MEAM (force field) predicts that NiPd [C2/m, monoclinic] has a bulk modulus of 188 GPa.
GGA-PBE predicts that Al2AsP [P-4m2, tetragonal] has a bulk modulus of 75 GPa.
GGA-PBE predicts that face-centered cubic platinum has a bulk modulus of 250 GPa. When Pt (Fm-3m) is measured, the bulk modulus is 280 GPa (polycrystal, annealed, commercial purity).
PBEsol+U predicts that Hf2CaBaO6 [Fm-3m, cubic] has a bulk modulus of 171 GPa.
SevenNet-0 (machine-learned potential) predicts that WTiO5 [Pmc21, orthorhombic] has a bulk modulus of 15 GPa.
MACE-MPA-0 (machine-learned potential) predicts that HfZrGe2O8 [I-4m2] has a bulk modulus of 194 GPa.
MACE-MPA-0 (machine-learned potential) predicts that AgCuIn [P3m1] has a bulk modulus of 70 GPa.
GFN1-xTB (tight binding) predicts that CuAu-ordered GaAlAs2 has a bulk modulus of 62 GPa.
GGA-PBEsol predicts that CoW [P-6m2, hexagonal] (using the WRu cell parameters) has a bulk modulus of 168 GPa.
GGA-PBE gives In2Au [Fm-3m, cubic] a bulk modulus of 58 GPa.
DFT-LDA gives Al5GaP3Sb3 [Cm, monoclinic] a bulk modulus of 67 GPa.
GGA-PBE predicts that rock-salt potassium hydride has a bulk modulus of 14 GPa. In experiments on it, the bulk modulus is 15.6 GPa (powder, high-pressure X-ray diffraction).
SevenNet-l3i5 (machine-learned potential) predicts that Al2LaYO6 [P-3m1, trigonal] has a bulk modulus of 155 GPa.
GGA-PBE gives AlGaAsSb [R3m, rhombohedral] a bulk modulus of 54 GPa.
PET-OMat-S (machine-learned potential) predicts that AgPtW6 [Pm-3, cubic] has a bulk modulus of 258 GPa.
GGA-PBEsol gives Al2InAsSb2 [Cm, monoclinic] a bulk modulus of 54 GPa.